Calculated properties

DFT (PBEsol) predicts that BeZnS2 in P3m1 has a single-crystal elastic constant C13 of 46.02 GPa, a single-crystal elastic constant C33 of 191.2 GPa, a single-crystal elastic constant C44 of 37.84 GPa, a polycrystalline Poisson's ratio ν (Hill average) of 0.279, a polycrystalline longitudinal sound velocity of 6.477 km s⁻¹ and a polycrystalline shear wave velocity of 3.588 km s⁻¹.
DFT (PBEsol) gives NiRu in R-3m a single-crystal elastic constant C13 of 155.2 GPa, a single-crystal elastic constant C33 of 510.8 GPa, a single-crystal elastic constant C44 of 138.6 GPa, a polycrystalline Poisson's ratio ν (Hill average) of 0.285, a polycrystalline longitudinal sound velocity of 6.569 km s⁻¹ and a polycrystalline shear wave velocity of 3.603 km s⁻¹.
DFT (PBEsol) predicts that hcp magnesium metal in P63/mmc has a single-crystal elastic constant C13 of 23.26 GPa, a single-crystal elastic constant C33 of 69.74 GPa, a single-crystal elastic constant C44 of 19.80 GPa, a polycrystalline Poisson's ratio ν (Hill average) of 0.281, a polycrystalline longitudinal sound velocity of 5.969 km s⁻¹ and a polycrystalline shear wave velocity of 3.293 km s⁻¹. Measurements on it find a C13 of 21 GPa (hcp, 298 K), a C33 of 61.7 GPa (single crystal, 298 K, adiabatic, ultrasonic pulse), a C44 of 16.8 GPa (hcp, single crystal, 298 K), a Poisson's ratio of 0.291, a longitudinal speed of sound of 5790 m/s (ultrasonic) and a transverse speed of sound of 3170 m/s.
DFT (PBEsol) gives α-scandium a single-crystal elastic constant C13 of 29.67 GPa, a single-crystal elastic constant C33 of 105.7 GPa, a single-crystal elastic constant C44 of 32.52 GPa, a polycrystalline Poisson's ratio ν (Hill average) of 0.250, a polycrystalline longitudinal sound velocity of 5.717 km s⁻¹ and a polycrystalline shear wave velocity of 3.301 km s⁻¹. Experimentally, Sc (P63/mmc) has a C13 of 29.4 GPa (hcp, single crystal, 298 K), a C33 of 106.9 GPa (hcp, single crystal, 298 K), a C44 of 27.7 GPa (single crystal), a Poisson's ratio of 0.279 (α), a longitudinal speed of sound of 5.57 km/s and a transverse speed of sound of 3.07 km/s (polycrystal, transducer transit time).
DFT (PBEsol) gives ScSe in P63/mmc a single-crystal elastic constant C13 of 73.93 GPa, a single-crystal elastic constant C33 of 160.3 GPa, a single-crystal elastic constant C44 of 81.18 GPa, a Drude ħω_p (rms average over x, y and z) of 3.680 eV, an intraband plasma frequency ωp (E ∥ ab) of 3.385 eV and a Drude ħω_p (c-axis component) of 4.209 eV.
DFT (PBEsol) gives O3-TiNaO2 a single-crystal elastic constant C13 of 60.38 GPa, a single-crystal elastic constant C33 of 240.4 GPa, a single-crystal elastic constant C44 of 71.60 GPa, a polycrystalline Poisson's ratio ν (Hill average) of 0.232, a polycrystalline longitudinal sound velocity of 7.823 km s⁻¹ and a polycrystalline shear wave velocity of 4.624 km s⁻¹.
DFT (PBEsol) gives NiAs-type PtSn in P63/mmc (at 6 GPa) a single-crystal elastic constant C13 of 121.8 GPa, a single-crystal elastic constant C33 of 354.1 GPa, a single-crystal elastic constant C44 of 78.28 GPa, a polycrystalline Poisson's ratio ν (Hill average) of 0.373, a polycrystalline longitudinal sound velocity of 4.253 km s⁻¹ and a polycrystalline shear wave velocity of 1.912 km s⁻¹.
DFT (PBEsol) gives GeSiC2 in P-4m2 (+0.5% [001] uniaxial strain) a single-crystal elastic constant C13 of 123.7 GPa, a single-crystal elastic constant C33 of 353.6 GPa, a single-crystal elastic constant C44 of 211.7 GPa, an energy difference ΔE with respect to the unstrained lattice of 0.224 meV/atom, an axial stress under uniaxial loading (tensile positive) of 1.451 GPa and a polycrystalline Poisson's ratio ν (Hill average) of 0.176.